Computed values

When WMnAl (I4mm) is calculated with MACE-MPA-0 (machine-learned potential) (remark: without LO-TO splitting), the highest zone-center phonon frequency is 305 cm⁻¹.
When CdZnSSe (Pmm2) (+2.4% biaxial strain in the (001) plane) is calculated with MACE-MPA-0 (machine-learned potential), the energy relative to the unstrained cell is 4.373 meV/atom and the mean in-plane stress, positive in tension is 1.158 GPa.
When InGaBSb3 (Imm2) is calculated with DFT-PBEsol, the transverse speed of sound in a polycrystal is 2.208 km/s and the elastic Debye temperature is 246.0 K.
We ran DFT-PBEsol on Y2Ir3Cu (R-3m) and found that its lowest optical phonon at the zone centre (negative if imaginary) is 61.45 cm⁻¹, its resistivity from phonons at 300 K (in the basal plane) is 38.05 μΩ cm, its resistivity from phonons at 300 K (along c) is 36.54 μΩ cm, its electron-phonon coupling constant λ is 0.510 and its electrons' mean free path at 300 K is 3.424 nm.
When fluorite-type LuH2 (Fm-3m) (+4.5% shear strain between [001] and [110]) is calculated with DFT (r2SCAN), the lowest optical phonon at the zone centre (negative if imaginary) is 926.4 cm⁻¹, the electron-phonon coupling constant λ is 0.331 and the electrons' mean free path at 300 K is 10.03 nm.
When Ca4N2HCl (R-3m) is calculated with PET-MAD-S 1.6 (machine-learned potential), the volume is 17.5 Å³ per atom.
When antiperovskite La3AlN is calculated with PET-OMAD-S (machine-learned potential), the longitudinal speed of sound in a polycrystal is 4.236 km/s, the transverse speed of sound in a polycrystal is 2.275 km/s and the elastic Debye temperature is 255.2 K.
When Sr2CuO2Cl (R-3m) is calculated with WC, the calculated smallest direct gap is 2.544 eV.
When LaYIr2Al (C2) is calculated with hybrid DFT (HSE06), the volume is 21.2 Å³ per atom.
When Al3Ni2 (Immm) is calculated with DFT (r2SCAN), the volume is 13.0 Å³ per atom.
We ran PET-OMAD-S (machine-learned potential) on FeB-type LaCu (remark: doubtful: it relaxed to a cell whose proportions differ from the given one's by over 8%) and found that its bulk modulus is 59 GPa.
When Ti2O (Pnnm) is calculated with SCAN+rVV10, the volume is 12.0 Å³ per atom.
When La2N (P4/mmm) (on the lattice of La2O) is calculated with DFT (r2SCAN), the resistivity times mean free path, ρλ (in the basal plane) is 10.85 10⁻¹⁶ Ω m² and the resistivity times mean free path, ρλ (along c) is 13.21 10⁻¹⁶ Ω m².
When Cu2VS4 (P-42m) (+1.6% biaxial strain in the (001) plane) is calculated with mBEEF, the calculated band gap is 0.00 eV.
We ran SevenNet-0 (machine-learned potential) on AgZnPO4 (I-4) (+0.8% biaxial strain in the (001) plane) and found that its energy relative to the unstrained cell is 0.323 meV/atom and its mean in-plane stress, positive in tension is 0.442 GPa.
When Cd2MgSeTe2 (Cm) is calculated with DFT (r2SCAN), the hole mass (harmonic mean over directions) is 0.322 m_e.
We ran DFT-PBEsol on half-Heusler CuMgSb and found that its volume is 19.5 Å³ per atom. In experiments on CuMgSb (F-43m), the volume is 19.55 Å³/atom (diffraction).
When VGaCo2 (P4/mmm) is calculated with DFT-PBEsol, the volume is 11.5 Å³ per atom. In the lab, VGaCo2 (Fm-3m) shows a volume of 12.08 Å³/atom (diffraction).
We ran hybrid DFT (HSE06) on Mg2Sc4Pd3Zn3 (Imm2) (remark: doubtful: it includes the strain energy of another functional's geometry) and found that its formation energy is -0.65 eV per atom.
When delafossite PtCoO2 (-1.2% biaxial strain in the (0001) plane) is calculated with DFT-PBEsol (remark: doubtful: the average over energy may be far from the value at the Fermi level itself, and can even change the other way), the density of states within about 0.2 eV of the Fermi level is 0.195 states/eV per atom.
When Hf2CoPdGe2 (P3m1) is calculated with DFT-PBEsol, the resistivity times mean free path, ρλ (in the basal plane) is 17.85 10⁻¹⁶ Ω m², the Poisson's ratio (Hill average) is 0.321, the longitudinal speed of sound in a polycrystal is 4.680 km/s, the transverse speed of sound in a polycrystal is 2.402 km/s and the elastic Debye temperature is 317.5 K.
We ran r2SCAN+SOC on FrK2I2Br (Cm) (remark: doubtful: it includes the strain energy of another functional's geometry) and found that its formation energy is -1.88 eV per atom.
When Ta3Nb3S4 (Amm2) is calculated with rev-vdW-DF2, the formation energy is -0.78 eV per atom.
When MnMoAl (P4/nmm) is calculated with HSE12, the elastic constant C33 is 275.1 GPa, the elastic constant C44 is 82.03 GPa, the Poisson's ratio (Hill average) is 0.270, the longitudinal speed of sound in a polycrystal is 6.552 km/s, the transverse speed of sound in a polycrystal is 3.678 km/s and the elastic Debye temperature is 513.3 K.